| crystal | symmetry | system | experimental value | theory | remark | result |
|---|---|---|---|---|---|---|
| Al4Ga2O9 | No. 165 | (11-22) facet | - | r²SCAN | - | surface energy 1.89 J/m² |
| ruthenium monoboride | No. 216 | - | - | r²SCAN | - | largest atomic moment 0.71 μB; magnetisation 0.41 T; size of the spin polarisation at Fermi level 57 %; lead of parallel spins over the best other order 61 meV per magnetic atom |
| Ir2Si3 | R-3c | (10-14) surface | - | r²SCAN | - | work function 4.73 eV |
| Ba3BeO4 | No. 167 | - | - | r²SCAN | - | energy of formation -2.86 eV per atom |
| BaCu6As2 | P4/mmm | - | - | r2SCAN+rVV10 | - | computed band gap 0.00 eV |
| Cu2MgSiS4 | Pmn21 | - | band gap = 3.2 eV (orthorhombic) | HSE06 | - | computed least direct gap 3.09 eV |
| MgNi4O8 | No. 166 | - | - | r2SCAN+U | - | density 4.76 g/cm³; energy above competing phases 55 meV/atom |
| BiRbZn | No. 194 | - | - | MS2 | - | density 5.63 g/cm³; states at Fermi level 0.02 per eV per atom |
| trisodium oxybromide | No. 221 | - | bulk modulus = 58.6 GPa (cubic) | the RPA on the bulk modulus (on PBEsol's orbitals) | - | bulk modulus by the RPA 35 GPa |
| Al3Cu7Y2 | No. 10 | - | - | r²SCAN | - | net moment 0.00 μB per atom |
| Sc3CO2 | C2/m | - | - | derived from r2SCAN and from the RPA on formation and cohesion (on r2SCAN's orbitals) | - | disagreement between the RPA's formation energy and the functional's 0.04 eV per atom |
| Fe5Ge2 | No. 12 | - | - | r2SCAN+DMFT at 600 K with a fixed double counting, paramagnetic | - | paramagnet's gap by DMFT 0.0 eV; largest instantaneous local moment along one axis by DMFT 2.26 μB; paramagnet's largest lasting local moment along one axis by DMFT 1.66 μB |
| Heusler Co2SnZr | No. 225 | - | density = 8.99 g/cm³ (AlCu2Mn type, X-ray density) | r²SCAN | - | density 8.87 g/cm³; energy above competing phases -39 meV/atom; cohesive energy 5.00 eV/atom; states at Fermi level 0.19 per eV per atom |
| B3Co10Fe | No. 36 | - | - | r²SCAN | - | bulk modulus 225 GPa |
| magnesium cyanamide | No. 166 | metal: Mg | - | r²SCAN | - | reduction limit against Mg 0.40 V; capacity for Mg of the first step of reduction 1667 mAh/g; oxidation limit against Mg 1.51 V; capacity for Mg of the first step of oxidation 833 mAh/g |
| LaB3O6 | C2/c | (010) surface | - | r²SCAN | - | surface energy 0.62 J/m² |
| DyCoGa5 | P4/mmm | - | - | r2SCAN+DMFT at 600 K with a fixed double counting | 4f levels left out | magnetic ions' share of the states at the poorer edge of the gap by DMFT, taken as 0 if there is no gap or a wide band sets it 0.00 % |
| tantalum monoxide | No. 221 | - | - | derived from the RPA on formation and cohesion (on r2SCAN's orbitals) | - | formation energy per O atom by the RPA -4.22 eV |
| AsO2Tl | No. 57 | - | - | HSE06 | - | computed band gap 3.45 eV |
| Co2CuGe2 | P3m1 | u: 10.4, j: 1.23, double counting: fixed, bands: pbesol, kelvin: 600 | - | PBEsol+DMFT at 600 K with U = 10.4 eV, J = 1.23 eV and a fixed double counting, paramagnetic | - | paramagnet's gap by DMFT 0.0 eV; mass enhancement by DMFT 1.70; electronic heat capacity coefficient γ by DMFT, per formula unit 19.3 mJ/(mol K²); paramagnet's largest lasting local moment along one axis by DMFT 0.44 μB; largest instantaneous local moment along one axis by DMFT 1.506 μB |
| Ca6Se8Zr | No. 225 | element: Se | - | r2SCAN, with a core hole | - | mean Se 3d5/2 binding energy with a core hole 52.70 eV; range of the Se 3d5/2 binding energies over the sites 0.10 eV |
| BaPd2In | Pnma | - | - | LDA | - | volume 22.8 Å³ per atom |
| B4PuRh | No. 65 | - | - | r²SCAN | - | largest atomic moment 4.33 μB; magnetisation 0.00 T; size of the spin polarisation at Fermi level 0.00 %; lead of parallel spins over the best other order -53 meV per magnetic atom |
| barium manganate(V) | No. 166 | transition: Néel | - | HSE06 fit to orders | - | mean-field Néel temperature by the fit to orders in HSE06 5 K; Curie-Weiss temperature by the fit to orders in HSE06 -10 K |
| AlLaZn3 | No. 107 | - | - | r²SCAN | - | computed band gap 0.00 eV |
| C14 TiZn2 | No. 194 | - | volume = 15.19 Å³/atom (diffraction) | PBEsol | - | volume 14.4 Å³ per atom |
| Ir3Sn7 | Im-3m | - | - | r²SCAN | - | density 11.16 g/cm³; energy above competing phases 23 meV/atom; cohesive energy 4.67 eV/atom; states at Fermi level 0.09 per eV per atom |
| perovskite strontium chromite | - | - | - | PBEsol+DMFT at 600 K | - | magnetic ions' share of the states at the poorer edge of the gap by DMFT, taken as 0 if there is no gap or a wide band sets it 0.00 % |
| BaF6Mg2 | No. 123 | - | - | r²SCAN | - | net moment 0.00 μB per atom |
| protactinium pentachloride | No. 15 | (11-1) facet | - | r2SCAN+rVV10 | - | surface energy 0.14 J/m² |
| B4Mo3Ti3 | No. 38 | - | - | r²SCAN | - | shear modulus 183 GPa; Young's modulus 442 GPa |
| Ba4O10Zr3 | No. 139 | - | - | r²SCAN | - | shear modulus 77 GPa; Young's modulus 195 GPa |